| compound | symmetry | system | theory | remark | calculated band-gap energy [eV] | measured |
|---|---|---|---|---|---|---|
| B2 NiMn | Pm-3m | (110) surface, 4.1 Å film | GGA-PBE | - | 0.00 | bulk NiMn (L1_0, P4/mmm): band gap = 0 eV (a metal, no gap) |
| VSb2 (101) | No. 140 | 10.5 Å thick film | LDA | - | 0.00 | - |
| anatase-type ZrO2 (001) | - | 13.5 Å thick film | HSE06@PBE | - | 5.06 | ZrO2 (phase not stated): band gap = 5.8 eV (gate oxide) |
| BaSrTi2O6 | No. 225 | - | GW (G0W0@PBE) | - | 3.15 | Ba0.5Sr0.5TiO3 (alloy, Pm-3m): optical gap = 3.96 eV (film) |
| HfSSe | No. 156 | atomically thin sheet, thickness of 3 layers | HSE06@PBE | - | 1.42 | - |
| Hf2TiS6 | No. 12 | atomically thin sheet, thickness of 2 layers | r²SCAN | - | 0.76 | - |
| In3Al2GaP3As3 | No. 8 | - | PBE0@PBE | - | 2.45 | - |
| GaPO4 | No. 82 | - | HSE06 | - | 6.73 | GaPO4 (P3121): band gap = 7.1 eV |
| ScAl2InO6 | Cm | - | r²SCAN | - | 3.03 | - |
| FeNiB2 (010) | No. 26 | 11.7 Å thick film | r²SCAN | doubtful | 0.00 | - |
| wurtzite InN (11-20) | No. 186 | 7.1 Å thick film | HSEsol | - | 1.24 | bulk InN (P63mc): band gap = 0.7 eV (approximate) |
| scheelite-type CaWO4 (001) | - | 5.8 Å thick film | GGA-PBE | - | 4.29 | - |
| B1 LiF | - | - | GGA-PBE | - | 8.83 | band gap = 13.7 eV (single crystal, optical absorption) |
| Ca4HfZr3S12 | No. 6 | - | GGA-PBEsol | - | 0.42 | - |
| HgZnS2 (11-20) | No. 156 | 5.9 Å thick film | HSEsol | - | 2.78 | - |
| Ce2SiGe (100) | No. 31 | 3.9 Å thick film | LDA | - | 0.00 | - |